Simulation summary

Ca2CoCuN2 (Pmmm) was studied in PET-OMat-S (machine-learned potential), where its atomic volume equals 15.1 Å3/atom.
Within PBEsol, IrNiSi4 (R-3m) (under uniaxial strain of +1.6% in the [0001] direction) is found to have an atomic volume of 14.3 Å3/atom.
Within SOGGA, VNiSi (P-62m) (remark: not the ground state) is found to have an atomic volume of 11.8 Å3/atom.
Experiment gives C4H10NO5Re (Pca21) at ambient pressure a volume of 9.40 Å³/atom (100 K, diffraction). Within r2SCAN+D3(BJ), C4H10NO5Re (Pca21) (at 2 GPa) is found to have an atomic volume of 8.4 Å3/atom.
LuF3 (P63/m) was studied in PET-OMat-S+D3(BJ) (machine-learned potential), where its atomic volume equals 12.3 Å3/atom.
MoN4Ru2Ti (P-3m1) (under 12 GPa pressure) was studied in mBEEF, where its atomic volume equals 9.5 Å3/atom.
CrTa11 (Cmmm) was studied in r2SCAN, where its atomic volume equals 17.6 Å3/atom.
CoGeSm (P4/nmm) was studied in PBEsol, where its atomic volume equals 18.5 Å3/atom.
COS (R3m) was studied in LDA, where its atomic volume equals 17.8 Å3/atom.
Experiment gives unstrained AuSn (P63/mmc) a volume of 22.35 Å³/atom (diffraction). delta-AuSn (+1% equibiaxial strain in (0001)) was studied in LAK, where its atomic volume equals 25.5 Å3/atom.
Within r2SCAN, AlAs4B3 (R3m) (under uniaxial strain of +2% in the [1-100] direction) is found to have an atomic volume of 16.1 Å3/atom.
Within PBEsol, Ni3W (P4/mmm) is found to have an atomic volume of 11.7 Å3/atom.
Bi2CaO8Sn (Imm2) was studied in MACE-MPA-0+D3(BJ) (machine-learned potential), where its atomic volume equals 14.1 Å3/atom.
Measurements on NiTiO3 (R-3) at ambient pressure find a volume of 10.08 Å³/atom (diffraction). ilmenite NiTiO3 (R-3) (at 4 GPa) was studied in rigid-ion Morse (force field), where its atomic volume equals 10.2 Å3/atom.
Within r2SCAN, Br6GaK (P1) (under uniaxial strain of -3% in the [001] direction) is found to have an atomic volume of 37.7 Å3/atom.
Within r2SCAN, MoNb12W3 (I4/mmm) (+0.5% equibiaxial strain in (001)) is found to have an atomic volume of 17.4 Å3/atom.